Calculated properties

- cubic Rh3 Th1 (#221): BEEF-vdW, with its ensemble's spread formation enthalpy -0.74 eV per atom [experiment: formation enthalpy = -241 kJ/mol (high-temperature direct synthesis calorimetry)]
- orthorhombic H4 Mg10 O18 Si3 (#34): DFT (LDA) elastic stiffness constant C33 294 GPa, elastic stiffness constant C44 94.1 GPa, elastic stiffness constant C66 94.0 GPa
- tetragonal Ge3 V5 (#140): PBE+D3 formation enthalpy -0.43 eV per atom [experiment: formation enthalpy = -0.4299 eV/atom (tetragonal, 298 K)]
- h-HoMnO3: BEEF-vdW (remark: 4f moments left out) spin magnetic moment of Mn 3.14 μB [experiment: ordered moment = 3.5 μB (hexagonal YMnO3 type, for Mn, neutron diffraction)]
- α-Sc: PBE+D3 longitudinal sound speed 5.73 km/s, transverse sound velocity 3.32 km/s, Debye temperature T_D 383 K [experiment: longitudinal speed of sound = 5.57 km/s (polycrystal, transducer transit time), transverse speed of sound = 3.07 km/s (polycrystal, transducer transit time), Debye temperature = 360 K (calorimetric, low-temperature limit)]
- orthoferrite YFeO3, on the r2SCAN+U structure: r2SCAN0 computed minimum direct band gap 5.13 eV [experiment: band gap = 2.58 eV]
- inverse spinel Fe2TiO4 (#74): vdW-DF2 mean atomic volume 11.5 A^3/atom [experiment: Fe2TiO4 (Fd-3m): volume = 11.14 Å³/atom (diffraction)]
- orthorhombic Cu1 Rb2 S4 V1 (#70): r2SCAN0 mean atomic volume 26.9 A^3/atom [experiment: volume = 26.55 Å³/atom (293 K, diffraction)]
- Yb2CdS4 (Fd-3m): HSE06+D3 computed minimum direct band gap 2.09 eV [experiment: optical gap = 2.5 eV (spinel, approximate, optical absorption)]
- Heusler Ni2MnSn (Fm-3m): OFR2 formation enthalpy -0.17 eV per atom [experiment: formation enthalpy = -119 kJ/mol, or -0.308 eV per atom (give or take 0.03, by high-temperature direct reaction calorimetry)]
- trigonal Cd2 Eu1 P2 (#164): DFT (r2SCAN) spin magnetic moment of Eu 6.83 μB
- Cs2AgInCl6 double perovskite, on the r2SCAN+rVV10 structure: r2SCAN with spin-orbit coupling computed minimum direct band gap 1.54 eV
- fcc Pd: rev-vdW-DF2 spin magnetic moment of Pd 0.14 μB
- cubic Si3 U1 (#221): HSE06, corrected for spin-orbit coupling formation enthalpy -0.45 eV per atom [experiment: formation enthalpy = -31.2 kcal/mol (298 K)]
- alpha-SnSe, on the r2SCAN+rVV10 structure: G₀W₀@r2SCAN, plus r2SCAN's shift by spin-orbit coupling computed bandgap energy 1.25 eV [experiment: band gap = 0.88 eV (polycrystal, 95% dense, UV-Vis-NIR reflectance)]
- orthorhombic K1 O10 V4 (#63): r2SCAN0 mean atomic volume 13.0 A^3/atom [experiment: volume = 13.26 Å³/atom (diffraction)]
- D022 TaAl3 (I4/mmm): r2SCAN0 formation enthalpy -0.47 eV per atom [experiment: formation enthalpy = -26.1 kcal/mol (298 K)]
- rhombohedral Sb2Te3 (R-3m): r2SCAN+rVV10 aggregate shear modulus 20.2 GPa, polycrystalline Young's modulus E 49.8 GPa, isotropic Poisson's ratio 0.232, elastic stiffness constant C11 77.3 GPa, elastic stiffness constant C12 19.4 GPa, elastic stiffness constant C13 18.7 GPa [experiment: shear modulus = 18 GPa (polycrystal, 300 K, resonant ultrasound), Young's modulus = 45 GPa (polycrystal, 300 K, resonant ultrasound)]
- monoclinic Cl1 Nb1 O8 Pb2 Se2 (#4), on the r2SCAN structure: QSGW with the vertex computed minimum direct band gap 4.87 eV
- scheelite-type PbWO4 (I41/a), on the r2SCAN structure: QSGW computed bandgap energy 5.79 eV [experiment: band gap = 4.7 eV (thermoluminescence and photocurrent)]
- V2AlC MAX phase: DFT (r2SCAN) aggregate shear modulus 139 GPa, polycrystalline Young's modulus E 333 GPa, isotropic Poisson's ratio 0.202, elastic stiffness constant C11 354 GPa, elastic stiffness constant C12 87.5 GPa, elastic stiffness constant C13 111 GPa [experiment: shear modulus = 116 GPa, Young's modulus = 235 GPa, Poisson's ratio = 0.2 (211 MAX phase)]
- CdSiP2 (I-42d): optB86b-vdW cell length a 5.689 angstrom, c-axis lattice parameter 10.527 angstrom [experiment: a = 5.678, c = 10.423 Å (tetragonal)]
- tetragonal Cu1 Fe1 Se2 (#111): r2SCANh computed minimum direct band gap 1.46 eV
- monoclinic Fe1 Pb4 S14 Sb6 (#14): DFT (LDA) magnetic moment 0.00 μB per atom
- bixbyite-type Tm2S3: rev-vdW-DF2 cell length a 12.459 angstrom [experiment: a = 12.489 Å (diffraction)]
- tetragonal Cu2 O2 Sr1 (#141): MS2 mean atomic volume 14.6 A^3/atom
- orthorhombic Bi6 Cu3 I1 S10 (#62): RPBE computed minimum direct band gap 0.54 eV
- tetragonal La1 Ni1 O2 (#123): r2SCAN+U, Reuss's bound at 300 K compression modulus 144 GPa
- marcasite-type RuP2 (Pnnm): DFT (r2SCAN) cell length a 5.116 angstrom, b 5.902 angstrom, c-axis lattice parameter 2.896 angstrom [experiment: a = 5.117, b = 5.891, c = 2.871 Å (diffraction, on the paper's own axes)]
- cubic diamond (C): HSE06+D3 compression modulus 478 GPa [experiment: bulk modulus = 442 GPa (cubic, 298 K)]
- corundum-type Ti2O3 (R-3c): BEEF-vdW longitudinal sound speed 8.45 km/s, transverse sound velocity 4.40 km/s, Debye temperature T_D 666 K [experiment: longitudinal speed of sound = 8.535 km/s (α-Al2O3 type, 296 K, Hill average of single-crystal constants, ultrasonic pulse), transverse speed of sound = 4.543 km/s (α-Al2O3 type, 296 K, Hill average of single-crystal constants, ultrasonic pulse), Debye temperature = 674 K (calorimetric, specific heat)]
- monoclinic Ag2 I4 Mo1 O14 (#15): r2SCAN+rVV10 formation enthalpy -0.68 eV per atom